Mg2AlO5B (space group Pbam, no. 55)
functional: DFT-r2SCAN
net magnetization: 0.0 μ_B/atom

BeMn15MgCa7P16 (space group P1, no. 1)
functional: DFT-r2SCAN
bulk modulus: 66 GPa

Al4Cu3BiO12 (space group Im-3, no. 204)
functional: DFT-r2SCAN
enthalpy of formation: -2.0 eV atom⁻¹

AuBiO3 (space group Pbcm, no. 57)
functional: DFT-HSE06
net magnetization: 0.0 μ_B/atom

Ru3Sr3O13 (space group P-1, no. 2)
functional: DFT-r2SCAN
volumetric mass density: 4.73 g/cm^3
decomposition energy ΔE_d (compound minus competing phases): 28 meV/atom
cohesive energy per atom: 4.91 eV atom⁻¹
Fermi-level density of states: 0.28 per eV per atom

cubic Laves phase Cr2Nb
functional: DFT-r2SCAN
atomic volume: 14 Å³ per atom
measured: volume 14.13 Å³/atom (diffraction)

Rb3BAs2 (space group Immm)
functional: DFT-HSE06
calculated band gap: 1.9 eV

Hf6BaKN9 (space group P312, no. 149)
functional: DFT-r2SCAN
volumetric mass density: 9.16 g/cm^3
decomposition energy ΔE_d (compound minus competing phases): -20 meV/atom
cohesive energy per atom: 6.68 eV atom⁻¹

Hf3CaN4 (space group Cmmm, no. 65)
functional: DFT-PBEsol
volumetric mass density: 11.04 g/cm^3
decomposition energy ΔE_d (compound minus competing phases): 15 meV/atom
Fermi-level density of states: 0.20 per eV per atom

SnPbY2Ge2 (001) (space group Pmmn, no. 59)
functional: DFT-r2SCAN
work function Φ: 4.1 eV

Sn2Sr3Se2S3 (space group R-3m, no. 166)
functional: DFT-r2SCAN
enthalpy of formation: -1.6 eV atom⁻¹

Be2HfMg3B26 (space group P-1, no. 2)
functional: DFT-r2SCAN
shear modulus G: 160 GPa
Young's modulus: 369 GPa

In4Zr5 (301) (space group P4/mmm, no. 123)
functional: RPBE
E_ads(O) from RPBE: -3.39 eV

KPtGa6 (space group P4/mmm)
functional: r2SCAN+rVV10
atomic volume: 19 Å³ per atom

NaSc2Ti6Mo2N11 (space group R-3m)
functional: DFT-r2SCAN
volumetric mass density: 5.54 g/cm^3
decomposition energy ΔE_d (compound minus competing phases): 70 meV/atom
cohesive energy per atom: 6.16 eV atom⁻¹
Fermi-level density of states: 0.31 per eV per atom

zinc telluride (ZnTe)
functional: DFT-r2SCAN
shear modulus G: 25 GPa
Young's modulus: 65 GPa
measured: shear modulus 23.5 GPa, Young's modulus 60 GPa (polycrystal, 298 K)